First-principles data

1. GaSc2N3 (P-3m1, No. 164): PBE bulk modulus B0 202 GPa
2. PtSnSSe3, sheet: r2SCAN (remark: doubtful) electron affinity 4.7 eV
3. marcasite-type RuAs2 (Pnnm, No. 58), at 8 GPa: PBEsol maximum first-shell bond length around ruthenium 2.440 Å, ΔV/V0 -4.222 %
4. RuTiSr2O6 (P4/mmm, No. 123), +3.6% biaxial strain in the (100) plane: PBEsol magnetic moment per atom 0.0 μB/atom
5. 2H-WSe2 (P63/mmc, No. 194), -2% biaxial strain in the (0001) plane: GFN1-xTB (tight binding) (remark: without LO-TO splitting) maximum zone-center phonon frequency (no LO-TO splitting) 318 cm⁻¹; vs measured: unstrained WSe2 (P63/mmc): highest zone-centre phonon 310 cm⁻¹ (resonant Raman scattering)
6. rutile MnF2, +3.6% biaxial strain in the (001) plane: LDA+U (remark: not the ground state) magnetic moment per atom 1.7 μB/atom
7. TaTiGe2Si2 (C2, No. 5): PBEsol electronic density of states near the Fermi level (within about 0.2 eV) 0.281 states/eV per atom
8. Ga3AlN3P (P3m1), +6.75% shear strain between [0001] and [1-100]: PET-MAD-S 1.6 (machine-learned potential) ΔE vs. the undeformed cell 11.74 meV/atom, tangential stress 4.015 GPa
9. Hg2SSe (P3m1): r2SCAN ΔEf -0.3 eV/atom
10. AlBaSiH (P3m1, No. 156), -1% biaxial strain in the (0001) plane: LDA cell volume per atom 20 Å³/atom
11. ordered ZnS0.5Se0.5 (R3m, No. 160): PBEsol minimum optical phonon frequency ω_min at the Γ point (imaginary modes negative) 60.86 cm⁻¹, mean electronic dielectric constant ε∞ 6.717, orientationally averaged refractive index in the long-wavelength limit 2.592
12. Ni2Fe (Cmmm, No. 65): LDA (remark: doubtful: it includes the strain energy of another functional's geometry) ΔEf 0.0 eV/atom